First-principles data

Li2Ga (P-62m) by LDA => formation energy -0.27 eV per atom [experimental value: Li2Ga (Cmcm): formation enthalpy -0.255 eV per atom (by direct reaction calorimetry)]
zinc-blende CuCl, [001] axis strained uniaxially by -1% by PBE+D4 => lowest Γ-point phonon frequency excluding acoustic modes (imaginary reported as negative) 136.3 1/cm
CdFeSe2 (Cm) by GGA-PBEsol => mean atomic volume 24.2 A^3/atom
BaSrTi2O6 (Fm-3m) by PET-OMAD-S+D3(BJ) (machine-learned potential) => mean atomic volume 11.9 A^3/atom
Ge7Si5 (Cm), -1.2% isotropic strain within the (001) plane by PET-OMat-S (machine-learned potential) => mean atomic volume 21.9 A^3/atom
Ga5AlN6 (P3m1), +2.4% isotropic strain within the (0001) plane by GGA-PBEsol => unit cell dimension a 3.246 Å, length of lattice vector c 15.28 Å, mass density 5.474 g cm⁻³, average nearest-neighbor distance 1.950 Å, smallest first-neighbour distance of nitrogen 1.900 Å, distance from nitrogen to the furthest atom in its first coordination sphere 1.972 Å
NiClI (R3m) by LDA => largest atomic spin magnetic moment 1.147 μ_B, Hill-averaged shear modulus G_H 18.46 GPa, Young's modulus (Voigt–Reuss–Hill average) 47.16 GPa, single-crystal elastic constant C11 87.03 GPa, single-crystal elastic constant C12 29.52 GPa, single-crystal elastic constant C13 15.93 GPa
Ag3In4 (I4/mmm) by GGA-PBEsol (remark: doubtful: it includes the strain energy of another functional's geometry) => formation energy 0.00 eV per atom
HfTiCu2Ge2 (I4mm) by GGA-PBE => mean atomic volume 15.7 A^3/atom
Al2B2N3Sb (Amm2), at 2 GPa by LDA => electronic DOS in a window of about ±0.2 eV centered on the Fermi energy 0.162 states/eV per atom
SiP, free-standing 2D crystal by r²SCAN => CBM depth below vacuum 3.89 eV
InPS4 (I-4), +2% isotropic strain within the (001) plane by LDA => theoretical direct gap E_g,dir 2.311 eV [experimental value: unstrained InPS4 (I-4): band gap 3.44 eV]
La3In4Cl (I4/mcm), -4.5% isotropic strain within the (100) plane by r2SCAN+rVV10 => electronic DOS in a window of about ±0.4 eV centered on the Fermi energy 0.355 states/eV per atom
ZrSi (Fm-3m) by GGA-PBE => mean atomic volume 19.7 A^3/atom [experimental value: ZrSi (Cmcm): volume 17.49 Å³/atom (diffraction)]
Ga2AlBP4 (Pmm2) by rVV10 (remark: doubtful) => hole conductivity effective mass (directional harmonic mean) 0.901 m0
HfZrSSe3 (P3m1), -0.75% isotropic strain within the (0001) plane by PBE+D3(BJ) => mean atomic volume 23.3 A^3/atom
Mg5Sn2O7 (C2/m) by r²SCAN => mean atomic volume 12.4 A^3/atom
Mg3Si2GeN6 (P31m) by LAK => theoretical E_g 1.74 eV
rock-salt AgF (Fm-3m), [001] axis strained uniaxially by +2.4% by revPBE => Fermi-surface average of v_F 2.311 10⁵ m/s
HfSiO4 (Pmc21) by r²SCAN => electron band mass 0.65 m0
MoReS3Se (P3m1) by optB88-vdW => electronic DOS in a window of about ±0.2 eV centered on the Fermi energy 0.411 states/eV per atom
MgGeO3 (C2/m) by rigid-ion Morse (force field) => lowest Γ-point phonon frequency excluding acoustic modes (imaginary reported as negative) 112.6 1/cm
SrNiSi2O6 (C2/c) by GGA-PBE => mean atomic volume 11.8 A^3/atom
Sr2Fe2F9 (P21) by PBE+U => net magnetic moment μ 0.08 Bohr magnetons per atom
NaI (Pm-3m) by GGA-PBE => mean atomic volume 33.5 A^3/atom [experimental value: NaI (Fm-3m): volume 33.90 Å³/atom (diffraction)]
Cs4CrPtF12 (R-3m) by GGA-PBE => net magnetic moment μ 0.11 Bohr magnetons per atom
TaWSe4 (P-6m2), on the lattice of TaWS4 by rev-vdW-DF2 => electronic DOS in a window of about ±0.2 eV centered on the Fermi energy 0.478 states/eV per atom
Rb3NaCo2F8 (P-3m1) by PBE+U => formation energy -2.70 eV per atom
Mn2Fe5Co (Amm2) by GGA-PBEsol => electronic DOS in a window of about ±0.2 eV centered on the Fermi energy 1.181 states/eV per atom, electron spin polarization in an energy window around E_F 36.29 %, largest atomic spin magnetic moment 2.149 μ_B
WO2, free-standing 2D crystal by GGA-PBEsol => ionisation energy 6.34 eV
TaNiAl2 (Fm-3m) by MACE-MPA-0 (machine-learned potential) (remark: without LO-TO splitting) => top zone-centre optical mode 296 1/cm
Zr2Se3Te, free-standing 2D crystal by HSE06 => ionisation energy 6.08 eV